First-principles data

According to HSE06 hybrid DFT, Zn2Ag2Sr3As4 (P-3m1, #164) (keeping the Sr3Ag2Zn2P4 lattice) has a density of states N(E) averaged over approximately EF ± 0.4 eV of 0.030 states/eV per atom.
At the r2SCAN meta-GGA level, Zn2NiMn (I4/mmm, #139) (under an applied pressure of 3 GPa) shows a net magnetic moment μ of 0.97 Bohr magnetons per atom.
According to PET-OMAD-S (machine-learned potential), Bi2CdPb2 (I4/mmm, #139) has an average volume per atom of 35.1 A^3/atom.
According to r2SCAN+D4, α-lithium nitride has an average volume per atom of 10.8 A^3/atom. Experiment gives it a volume of 11.36 Å³/atom (diffraction).